First-principles data

Task: estimate the r²SCAN result for a N-on-O substitution (site 6 of 6) in monoclinic SrO6Br2 in Cc (1 in every 24 substituted).
Answer: calculated largest energy gap near the Fermi level 2.052 eV and calculated electronic gap between occupied and empty levels 1.745 eV

Task: estimate the r2SCAN+D4 result for In substituting for Cd (next to 3 S and 1 Se) in Cd2Zn3SSe4 in R3m (1 in 8).
Answer: calculated largest energy gap near the Fermi level 1.075 eV and calculated electronic gap between occupied and empty levels 0.000 eV

Q: What does HISS give for a Tl-on-K substitution in cubic K2LiGaF6 in Fm-3m (1 in every 6 substituted)?
A: The calculated largest energy gap near the Fermi level is 7.018 eV and the calculated electronic gap between occupied and empty levels is 7.018 eV.

Task: estimate the vdW-DF3-opt2 result for an Al-on-Ga substitution (site 3 of 3) in a sheet of ordered In0.25Ga0.75Se (1 in every 12 substituted).
Answer: calculated largest energy gap near the Fermi level 1.663 eV and calculated electronic gap between occupied and empty levels 1.663 eV

Q: What does r2SCAN+rVV10 give for a Cr-on-Ca substitution in monoclinic CaGe2O5 (1 in every 4 substituted) (remark: doubtful)?
A: The calculated largest energy gap near the Fermi level is 1.334 eV.

Q: What does PBEsol give for a neutral P monovacancy (site 1 of 4) in orthorhombic Ga4Al3P7 in Imm2 (28-atom supercell)?
A: The calculated largest energy gap near the Fermi level is 0.350 eV and the calculated electronic gap between occupied and empty levels is 0.000 eV.

Q: What does r2SCANh give for a Rb-on-Ba substitution (site 2 of 2) in rhombohedral Ba3W2O9 in R-3m (1 in every 6 substituted)?
A: The calculated largest energy gap near the Fermi level is 3.380 eV, the calculated electronic gap between occupied and empty levels is 0.000 eV, the cell spin magnetic moment is 1 μB and the largest local magnetic moment (spin contribution) is 0.296 μB.

Task: estimate the HSE06 result for an Ag-on-Cd substitution (site 2 of 3) in monoclinic Mg2Cd3ZnSe6 in Cm (1 in every 9 substituted).
Answer: calculated largest energy gap near the Fermi level 1.966 eV and calculated electronic gap between occupied and empty levels 0.000 eV

Task: estimate the HSE06 result for a Hf-on-Ca substitution in scheelite CaWO4 (dopant: Hf, 10%).
Answer: calculated largest energy gap near the Fermi level 4.768 eV, calculated electronic gap between occupied and empty levels 0.097 eV and cell spin magnetic moment 2 μB

Q: What does HSE06 give for S substituting for Br in KSrBrI2 in Cmcm (16.7% S)?
A: The calculated largest energy gap near the Fermi level is 2.964 eV, the calculated electronic gap between occupied and empty levels is 1.788 eV, the cell spin magnetic moment is 1 μB and the largest local magnetic moment (spin contribution) is 0.800 μB.

Q: What does r²SCAN give for a Pb-on-Sc substitution in wolframite-type ScNbO4 in P2/c (1 in every 4 substituted)?
A: The calculated largest energy gap near the Fermi level is 1.843 eV and the calculated electronic gap between occupied and empty levels is 0.000 eV.
In experiments on undoped ScNbO4 (monoclinic wolframite-type, P2/c), the band gap is 4.8 eV (powder, UV-vis diffuse reflectance).

Task: estimate the TPSSh result for InAs (remark: doubtful).
Answer: calculated largest energy gap near the Fermi level 0.266 eV
In experiments on it, the band gap is 0.42 eV (zinc blende).